| compound | symmetry | case | theory | remark | result | experiment |
|---|---|---|---|---|---|---|
| Sc6As2PSe3 | C2/m | - | r2SCAN+D3(BJ) | - | average DOS within approximately ±0.4 eV of the Fermi level 0.391 states/eV per atom | - |
| LaTi2NiPd | I4mm | - | DFT (PBEsol) | - | incompressibility 107 GPa | - |
| Ti4AuSnC2 | P-6m2 | on the lattice of V4AuSnC2 | HSE06 hybrid DFT | - | calculated energy gap 0.00 eV | - |
| Ca2SnS3 | P-3m1 | - | r2SCAN meta-GGA | - | conduction-band effective mass 0.36 m_e | - |
| CsBeBrCl2 | Cc | -1.2% uniaxial strain along [100] | r2SCANh | - | calculated energy gap 6.52 eV | - |
| zinc-blende MgSe | - | +2.25% biaxial strain in the (111) plane, other dimensions held | r2SCAN meta-GGA | - | mean NN distance 2.598 Å; shortest Mg nearest-neighbour distance 2.598 Å; first-shell Mg bond distance (max.) 2.615 Å | - |
| SrCuPb | I41md | on the lattice of SrCuGe | DFT (PBEsol) | without LO-TO splitting | highest phonon wavenumber at q = 0 (without LO–TO splitting) 263 cm^-1 | - |
| rock-salt ZnS | - | - | r2SCAN meta-GGA | - | atomic volume 16.2 Å³ per atom | ZnS (4-layer polytype, P63mc): volume 19.81 Å³/atom (diffraction) |
| ordered AlAs0.75Sb0.25 | R3m | - | DFT (PBEsol) | - | C13 35.16 GPa; C33 130.5 GPa; C44 31.51 GPa; Voigt-Reuss-Hill Poisson ratio ν_VRH 0.269; Vickers hardness (empirical model) 5.444 GPa; aggregate compressional wave velocity V_P 5.427 km/s | - |
| KTlIn2F4 | Pm | - | r2SCAN meta-GGA | - | mean clamped-ion dielectric constant 5.547; static refractive index n(0) averaged over directions 2.355 | - |
| BaSrLaRuO6 | R3 | - | HSE06 hybrid DFT | not the ground state; doubtful: two programs disagree under PBEsol | maximum local spin moment 1.890 μ_B | - |
| ordered Al1.5Ga0.5S3 | P1 | - | PET-OMat-S+D3(BJ) (machine-learned potential) | - | E_form -1.05 eV per atom | - |
| Sr2LaBiO6 | R-3 | on the lattice of Ca2LaBiO6 | r2SCAN meta-GGA | - | lowest optical phonon frequency at Γ (imaginary shown as negative) 57.74 cm^-1 | - |
| Ti4ZnInP2 | P-6m2 | - | HSE06 hybrid DFT | - | incompressibility 110 GPa | - |
| Zr2Nb2Pd | I4/mmm | - | PET-OMAD-S (machine-learned potential) | - | C44 43.87 GPa; Voigt-Reuss-Hill Poisson ratio ν_VRH 0.357; aggregate compressional wave velocity V_P 4.677 km/s; polycrystalline transverse sound velocity 2.206 km/s; Debye temperature Θ_D from the average sound velocity 279.4 K | - |
| Ga5P2As2Sb | I-4m2 | - | PET-OMat-S (machine-learned potential) | - | incompressibility 60 GPa | - |
| LiCdIrH6 | F-43m | - | r2SCAN meta-GGA | - | lowest optical phonon frequency at Γ (imaginary shown as negative) -247.5 cm^-1 | - |
| BaSrLaTaO6 | R3 | - | r2SCAN meta-GGA | doubtful | hole effective mass (harmonic mean over directions) 2.106 m_e | - |
| cubic perovskite CaFeO3 | - | - | WC | - | atomic volume 10.4 Å³ per atom | - |
| PtCuZn | I4mm | - | HISS | - | calculated energy gap 0.00 eV | - |
| Ti3Mo2Ge3C8 | P3m1 | - | PET-OMAD-S (machine-learned potential) | - | C44 42.62 GPa; Voigt-Reuss-Hill Poisson ratio ν_VRH 0.339; aggregate compressional wave velocity V_P 6.974 km/s; polycrystalline transverse sound velocity 3.445 km/s; Debye temperature Θ_D from the average sound velocity 495.7 K | - |
| ordered In0.8Al0.2N | R3m | -3% uniaxial strain along [1-100] | HSE06 hybrid DFT | - | atomic volume 14.3 Å³ per atom | - |
| Ba3Sr5Sn16 | Pm | - | PET-OMAD-S (machine-learned potential) | - | atomic volume 32.0 Å³ per atom | - |
| HfCuIn | P63/mmc | - | DFT (PBEsol) | - | average DOS within approximately ±0.2 eV of the Fermi level 0.733 states/eV per atom; shear modulus (VRH average) 54.34 GPa; VRH Young's modulus 141.9 GPa; C11 202.5 GPa; C12 96.67 GPa; C13 89.96 GPa | - |